Calculated properties

PBE+D3(BJ) run on CdIn4As4Se (R3m), with the lattice vectors of CdIn4As4S finished: calculated E_gap = 0.00 eV
HSE06@PBE run on Hf3GeO8 (P-43m), +2% biaxial strain parallel to (111) finished: calculated E_gap = 6.13 eV
HSE06 run on gallium monosulfide, two-dimensional crystal, with the lattice vectors of GaSe finished: calculated E_gap = 2.60 eV
HSE06 run on tetragonal rutile tin(IV) oxide finished: calculated E_gap = 2.39 eV [expt.: band gap = 3.6 eV (bulk)]
PBEsol0 run on Al3PAs2 (Imm2), +2% axial strain along [100] at fixed cross-section finished: calculated E_gap = 2.76 eV
HSE06@PBE run on ordered W0.75Mo0.25Se2 (P-6m2), ε_biax = +1% in the (0001) plane, all other strains zero finished: calculated E_gap = 1.23 eV
HSEsol run on WSTe (P63mc) finished: calculated E_gap = 0.89 eV
GW (G₀W₀@PBEsol) run on MoSeTe (R3m), -2.4% biaxial strain in the (0001) plane finished: calculated E_gap = 0.96 eV
GLLB-SC run on In2Te5 (I4/m), +2.25% uniaxial strain along [001] finished: calculated E_gap = 1.29 eV
HSE06@PBE run on Mg2SSe (P3m1) finished: calculated E_gap = 3.76 eV
PBEsol run on titanium tantalum vanadium silicide (Ti2TaVSi4) (Pmmm), uniaxial strain ε = +1.5% along [010] finished: calculated E_gap = 0.00 eV
RPBE run on rock-salt silver monochloride (Fm-3m), -1.5% biaxial strain parallel to (110) finished: calculated E_gap = 1.09 eV [expt.: unstrained AgCl (Fm-3m): band gap = 3.25 eV (4.2 K, optical absorption)]
PBE+D3(BJ) run on lithium iodide (Fm-3m) finished: calculated E_gap = 4.36 eV [expt.: band gap = 5.9 eV]
PBEsol run on ordered In0.25Ga0.25Al0.5N (Cm), uniaxial strain ε = +4.5% along [001] finished: calculated E_gap = 1.27 eV
PBE run on Ge11Si (Cm) (remark: doubtful: the gap is so narrow that the bands may be crossed or inverted) finished: calculated E_gap = 0.12 eV
GW (G₀W₀@PBE) run on CuAu-ordered GaP0.5As0.5, +1% biaxial strain parallel to (100) finished: calculated E_gap = 1.33 eV [expt.: unstrained GaP0.5As0.5 (alloy, F-43m): band gap = 2.0 eV (300 K)]